Task: estimate the LDA result for an atomically thin sheet of rhombohedral bismuth triiodide (4 layers).
Answer: valence band maximum below the vacuum level 6.5 eV
In the lab, BiI3 (R-3) shows an ionisation energy of 6.3 eV (film, ultraviolet photoelectron spectroscopy).